Computed values

At the r2SCAN level, Sn2GeO6 (P42/mnm) shows a density of 6.72 g/cm³, an energy above competing phases of 28 meV/atom and a cohesive energy of 4.83 eV/atom.
According to RPBE, C15 ThMg2 (compare: elements) has a volume in RPBE of 26.88 Å³ per atom and a formation energy in RPBE of 0.009 eV per atom. As measured, it has a volume of 26.23 Å³/atom (diffraction). As measured, ThMg2 (phase not stated) has a formation enthalpy of -7.5 kcal/mol (298 K).
At the r2SCAN level, MgCr2O4 (Fd-3m) shows a formation energy of -2.64 eV per atom. Experiment gives it a formation enthalpy of -1783.6 kJ/mol (picrochromite, 298.15 K).
At the r2SCAN level, Sc12Co2Ru2IrSn (Immm) shows a shear modulus of 42 GPa and a Young's modulus of 109 GPa.
According to r2SCAN+D4, BiSbTeS2 (Pnma) has a shear modulus of 16 GPa and a Young's modulus of 40 GPa.
At the HSE06 level, KThCuPo3 (Cmcm) shows a calculated band gap of 1.34 eV.
At the r2SCAN level, Mn2Co3Al (Cmmm) shows a spin polarisation of the current, negative for the minority spin of 86 %, a lowest plasma frequency of any direction of 2.34 eV, a highest plasma frequency of any direction of 3.70 eV, a resistivity times mean free path of 18.5 10⁻¹⁶ Ω m², a resistivity times mean free path, along the best axis of 14.5 10⁻¹⁶ Ω m² and a resistivity times mean free path, along the worst axis of 33.5 10⁻¹⁶ Ω m².
According to r2SCAN, Ti3Pt2C2 (P6_3mc) has a formation energy of -0.89 eV per atom.